Simulation summary

Crystal & Symmetry & Case & Functional & Remark & Result & measured \\
\hline
KLiMg3O4 & Cm, #8 & - & DFT-r2SCAN & - & volume 12.3 Å³ per atom & - \\
ScGaAlN3 & I4mm, #107 & -1.6% uniaxial strain parallel to [001] & PBE0 & - & calculated smallest direct gap 2.726 eV & - \\
LuSbCl6 & C2, #5 & - & HSE06+D3 & - & average Cl-site bond length (2 nearest neighbors) 2.628 Å & - \\
DyMn2GeSi & I4mm, #107 & cell parameters taken from LaMn2GeSi & PBEsol+DMFT & - & maximum long-time d-shell magnetic moment in the paramagnetic phase 2.295 μ_B; instantaneous d-shell moment (maximum over sites) 2.839 μ_B & - \\
W2Nb2Ge3Si5 & P4mm, #99 & - & vdW-DF3-opt1 & - & formation energy per atom -0.28 eV/atom & - \\
wurtzite CdS & - & -2% uniaxial strain parallel to [11-20] & DFT-r2SCAN & - & a-axis lattice constant 4.177 Å; cell length c 6.805 Å; density ρ 4.737 g/cc; mean nearest-neighbour distance 2.541 Å; distance from sulfur to the closest atom in its first coordination shell 2.541 Å; d_max from S to its first coordination shell 2.549 Å & unstrained CdS (greenockite, P63mc): density = 4.824 g/cm³ (calculated from cell, X-ray cell); unstrained CdS (wurtzite, P63mc): a = 4.135, c = 6.749 Å (from (10-10) surface unit mesh, LEED intensity analysis) \\
Sc2TeSe3 & P1, #1 & -4.5% (010) biaxial strain & DFT-r2SCAN & - & lowest zone-centre optic mode frequency (negative when imaginary) 50.97 cm-1 & - \\
Rb2K2SeS & Pmn2_1, #31 & - & optB88-vdW & doubtful: it includes the strain energy of another functional's geometry & RbKS–RbKSe mixing energy (Pnma endmembers as reference) 3.469 meV atom⁻¹ & - \\
BaSr2S3 & Immm, #71 & - & DFT-PBEsol & - & polycrystalline transverse sound velocity 2.139 km/s; Debye temperature from elastic constants 230.0 K & - \\
MgBeSnPbP2As2 & P1, #1 & - & TPSS & - & volume 24.6 Å³ per atom & - \\
Y4Se3S & Pm-3m, #221 & - & DFT (LDA) & - & polycrystalline longitudinal elastic wave velocity vl 5.081 km/s; polycrystalline transverse sound velocity 2.625 km/s; Debye temperature from elastic constants 313.6 K & - \\
InGaNAs & Pm, #6 & - & PET-OMat-S (machine-learned potential) & - & formation energy per atom 0.04 eV/atom & - \\
Hf2MoNi & P4/mmm & - & DFT-HSE06 & - & C13 89.81 GPa; C33 273.1 GPa; C44 45.27 GPa; ν (Hill average) 0.335; polycrystalline longitudinal elastic wave velocity vl 4.322 km/s; polycrystalline transverse sound velocity 2.151 km/s & - \\
Fe2GaC & C2/m, #12 & - & DFT-HSE06 & not the ground state & magnetization M 0.81 μ_B/atom & - \\
Ge5Sn & I-4m2 & - & DFT-r2SCAN & - & density of electronic states g(E) within roughly 0.2 eV on either side of the Fermi level 0.015 states/eV per atom & - \\
KH2I & Pmmn & - & DFT-r2SCAN & without LO-TO splitting & highest Γ-point phonon frequency 4409 cm-1 & - \\
Nb3W & Pm-3n, #223 & +1.12% shear, axes [001] and [110] & DFT-r2SCAN & - & lowest zone-centre optic mode frequency (negative when imaginary) 95.84 cm-1 & - \\
C54-TiSi2 & - & - & MACE-MPA-0 (machine-learned potential) & - & volume 14.0 Å³ per atom & volume = 14.14 Å³/atom (diffraction) \\
BaAg2Al & R-3m, #166 & - & MS2 & - & density of electronic states g(E) within roughly 0.2 eV on either side of the Fermi level 0.553 states/eV per atom; mean magnitude of the group velocity on the Fermi surface 5.771 10⁵ m/s & - \\
ZnTeO4 & P2/c, #13 & external pressure of 8 GPa & optB88-vdW & - & calculated Eg 1.18 eV & - \\
InAl4N2As3 & I-4m2 & - & PET-OMAD-S (machine-learned potential) & - & lowest zone-centre optic mode frequency (negative when imaginary) 44.49 cm-1 & - \\
FeNiCu2 & P4mm, #99 & - & PBEsol+DMFT & - & maximum long-time d-shell magnetic moment in the paramagnetic phase 2.211 μ_B; instantaneous d-shell moment (maximum over sites) 2.556 μ_B & - \\
Ca2Pd3Au & R-3m, #166 & - & vdW-DF-C09 & - & density of electronic states g(E) within roughly 0.2 eV on either side of the Fermi level 0.433 states/eV per atom & - \\
MgCd2Ti3Ru3Ir3 & Imm2, #44 & - & optB88-vdW & - & density of electronic states g(E) within roughly 0.4 eV on either side of the Fermi level 0.780 states/eV per atom & - \\
Zr2AuZn & I4/mmm & - & DFT-r2SCAN & - & volume 18.9 Å³ per atom & - \\
Ru4Al3Si & Pmmm, #47 & - & DFT-r2SCAN & - & λe-ph 0.338; electronic MFP λe (T = 300 K) 10.07 nm & - \\
CaS2O6 & R3 & - & r2SCAN+D3(BJ) & - & volume 16.8 Å³ per atom & - \\
NiCu2Al & P4/mmm & - & DFT-PBEsol & - & bulk resistivity at room temperature 6.9 μΩ·cm & - \\
Sr2MgZr3N6 & C2/m & - & DFT-HSE06 & - & calculated Eg 1.53 eV & - \\
Cs2ThCl5I & I4mm, #107 & - & DFT-r2SCAN & - & formation energy per atom -2.37 eV/atom & - \\
Sc5TiW2Zn4 & I4mm, #107 & - & PET-OMat-S (machine-learned potential) & - & formation energy per atom -0.12 eV/atom & - \\
MgHfCu2 & P4/mmm, #123 & - & DFT-r2SCAN & - & volume 16.2 Å³ per atom & - \\